Computed values

At the PBEsol level, monoclinic BaEuZn4Si3Ge [Cm, monoclinic] (2/2 superlattice) shows a volume of 19 Å3/atom.

According to HSE06, Sc2HfTl [P4/mmm] has a formation energy per atom of -0.2 eV per atom.

At the PBEsol level, orthorhombic Mo-Co-Cu-Ni compound Mo4Co2CuNi [Pmm2, orthorhombic] (2/2 superlattice) shows a formation energy per atom of 0.0 eV per atom.

At the ωB97X level, monoclinic Pb2Mg2Sn2Te3Se3 [Pm, monoclinic] (1/1 superlattice) (remark: doubtful) shows a calculated band gap E_g of 4.1 eV.

At the r2SCAN level, KNbO3 [Amm2] shows a volume of 13 Å3/atom. As measured, it has a volume of 12.94 Å³/atom (diffraction).

According to vdW-DF2, TiW2Mn [P4/nmm] (remark: doubtful: it includes the strain energy of another functional's geometry) has a formation energy per atom of -0.1 eV per atom.

At the r2SCAN level, NbZnCd2 [P4/mmm] shows a mean density of states in a window of roughly ±0.4 eV centred on E_F of 0.413 states/eV per atom.

At the PET-OMat-S (machine-learned potential) level, orthorhombic Ti-In compound Ti2In [Cmcm, orthorhombic] shows a modulus of rigidity (Hill average) of 40.80 GPa, a Young's modulus E in the Hill approximation of 107.7 GPa, a frequency of the highest optical mode at Γ in the computed cell of 252.9 cm^-1, a VRH Poisson's ratio of 0.320, a v_L (polycrystal) of 4.960 km/s and a transverse acoustic velocity v_T in polycrystalline form of 2.553 km/s.

At the PBEsol level, orthorhombic Nb-Al-Pt compound Nb2Al3Pt3 [Pmmn, orthorhombic] (2/2 superlattice) shows a calculated band gap E_g of 0.0 eV.

At the PET-OMat-S (machine-learned potential) level, Nb2IrPtSi2 [Pmc21] (1 + 1 superlattice) shows a modulus of rigidity (Hill average) of 102.6 GPa, a Young's modulus E in the Hill approximation of 267.7 GPa, a frequency of the highest optical mode at Γ in the computed cell of 417.9 cm^-1, a VRH Poisson's ratio of 0.304, a v_L (polycrystal) of 5.644 km/s and a transverse acoustic velocity v_T in polycrystalline form of 2.995 km/s.

According to MS2, orthorhombic Ti-Ag-Au compound Ti2AgAu [Pmm2, orthorhombic] (1/1 superlattice) has a mean density of states in a window of roughly ±0.4 eV centred on E_F of 0.797 states/eV per atom, a spin polarisation in the vicinity of the Fermi level of 15.93 % and a highest spin magnetic moment among all atomic sites of 0.968 μB.

According to MACE-MPA-0 (machine-learned potential), tetragonal Zr-Ta-Fe-Co compound Zr2Ta2FeCo [P422, tetragonal] (2/2 superlattice) has a volume of 17 Å3/atom.

According to SevenNet-0 (machine-learned potential), tetragonal Os-Mn-Co-Sn compound Os2MnCoSn8 [P422, tetragonal] (1/1 superlattice) has a volume of 20 Å3/atom.

According to SevenNet-0 (machine-learned potential), orthorhombic TiPtSi2 (titanium platinum silicide) [Cmcm, orthorhombic] (remark: doubtful: it relaxed to a cell whose proportions differ from the given one's by over 8%) has a modulus of rigidity (Hill average) of 17.40 GPa, a Young's modulus E in the Hill approximation of 49.90 GPa, a frequency of the highest optical mode at Γ in the computed cell of 477.2 cm^-1, a VRH Poisson's ratio of 0.434, a v_L (polycrystal) of 4.382 km/s and a transverse acoustic velocity v_T in polycrystalline form of 1.494 km/s.

At the PBEsol level, orthorhombic Ti-Ag compound TiAg [Pmma, orthorhombic] shows a formation energy per atom of 0.0 eV per atom. In experiments on TiAg (P4/nmm), the formation enthalpy is -3.199 kJ/mol, or -0.01658 eV/atom (powder, direct synthesis calorimetry).

At the WC level, orthorhombic Mn-Co-Ga compound MnCo3Ga2 [Cmmm, orthorhombic] (remark: doubtful: it includes the strain energy of another functional's geometry) shows a formation energy per atom of -0.2 eV per atom.